According to MACE-MPA-0 (machine-learned potential), Fe2Co3Ni3 [P4mm, tetragonal] ((001) in-plane biaxial strain of +1.5%) has a volume of 11 Å³ per atom. At the PBEsol level, TaNbP2 [Cm, monoclinic] shows a formation energy of -1.1 eV per atom. According to rev-vdW-DF2, MoReSe4 [Cm, monoclinic] (uniaxial strain ε = -3.6% along [100]) has a density of states within about 0.2 eV of the Fermi level of 0.453 states/eV per atom, an energy relative to the unstrained cell of 4.357 meV/atom and a uniaxial stress, positive in tension of -1.916 GPa. At the PET-OMat-S (machine-learned potential) level, Zr3GeO8 [I-42m] (+1.6% biaxial strain in the (001) plane) shows an energy relative to the unstrained cell of 7.924 meV/atom and a mean in-plane stress, positive in tension of 6.950 GPa. At the rigid-ion Morse (force field) level, ZrO2 [C2/m, monoclinic] shows a volume of 15 Å³ per atom. When ZrO2 (P21/c) is measured, the volume is 11.74 Å³/atom (diffraction). According to LDA, CuPt-ordered GaAlAs2 [R3m, rhombohedral] (at 1.5 GPa) (remark: without LO-TO splitting) has a highest zone-center phonon frequency of 375 cm⁻¹. At the PBEsol level, Sr3Hf2NbO9 [P-3m1] shows a density of states within about 0.4 eV of the Fermi level of 0.197 states/eV per atom. At the r²SCAN level, TaN [P6_3/mmc, hexagonal] shows a lowest optical phonon at the zone centre (negative if imaginary) of 119.7 cm⁻¹. According to PBEsol, NbTi3Al4 [P4/mmm] has a calculated band gap of 0.0 eV. At the rSCAN level, magnesite (MgCO3) (uniaxial strain ε = +3.6% along [11-20]) shows an energy relative to the unstrained cell of 7.712 meV/atom and a uniaxial stress, positive in tension of 7.722 GPa. At the PET-OMat-S (machine-learned potential) level, galena (PbS) [Fm-3m, cubic] ((001) plane strained biaxially by +1.5%, remaining dimensions unchanged) shows an energy relative to the unstrained cell of 4.723 meV/atom and a mean in-plane stress, positive in tension of 1.795 GPa. According to PBEsol, Na2PdC2 [P-3m1, trigonal] has a density of 3.271 g/cm³, a mean distance to the nearest neighbour of 1.950 Å, a lattice constant a of 4.453 Å, a lattice constant c of 5.216 Å and a mean distance from the Na site to its 12 nearest neighbours of 3.037 Å. In the lab, it shows a = 4.464 Å (powder diffraction). At the PBE level, Zr3N2O3 [Cmc21] (-2.25% biaxial strain in the (001) plane, other dimensions held) shows a mean electron effective mass of 1.09 electron masses. At the r²SCAN level, Sc2Se3 [Pnma, orthorhombic] ((100) in-plane biaxial strain of -2%) shows a mean electron effective mass of 0.50 electron masses. According to SCAN, AlB2-type NbB2 (uniaxial strain ε = +0.5% along [1-100]) has a calculated band gap of 0.0 eV. Experimentally, unstrained NbB2 (P6/mmm) has a band gap of 0 eV (a metal, no gap). According to r²SCAN, orthorhombic NiSi [Pnma, orthorhombic] (uniaxial strain ε = -1.2% along [001]) (remark: without LO-TO splitting) has a highest zone-center phonon frequency of 410 cm⁻¹. As measured, NiSi (Pnma) has a highest zone-centre phonon of 398 cm⁻¹ (film, Raman scattering at room temperature). At the AM05 level, half-Heusler MgPtSb [F-43m] (remark: without LO-TO splitting) shows a highest zone-center phonon frequency of 242 cm⁻¹. At the PBE+D3(BJ) level, WTiSSe3 [P3m1, trigonal] ((0001) in-plane biaxial strain of -4.5%) shows a volume of 18 Å³ per atom. At the MACE-MPA-0+D3(BJ) (machine-learned potential) level, SnZnO2 [P4mm, tetragonal] shows a lowest optical phonon at the zone centre (negative if imaginary) of 138.9 cm⁻¹. According to PBEsol, W4HfCN4 [R3m] has a density of states within about 0.2 eV of the Fermi level of 0.532 states/eV per atom. According to PET-OMat-S (machine-learned potential), Ag7Cd [Cmmm, orthorhombic] ((010) in-plane biaxial strain of -2%) has a volume of 18 Å³ per atom. According to MACE-MPA-0 (machine-learned potential), HfTiSi2 [P21/m] (-2.4% uniaxial strain along [001]) has a volume of 16 Å³ per atom. At the PBE level, Ho2Pr2Co2As5 [P-3m1, trigonal] shows a formation energy of -1.1 eV per atom. According to LDA, Cd2ZnBr6 [P-3m1, trigonal] has a volume of 26 Å³ per atom.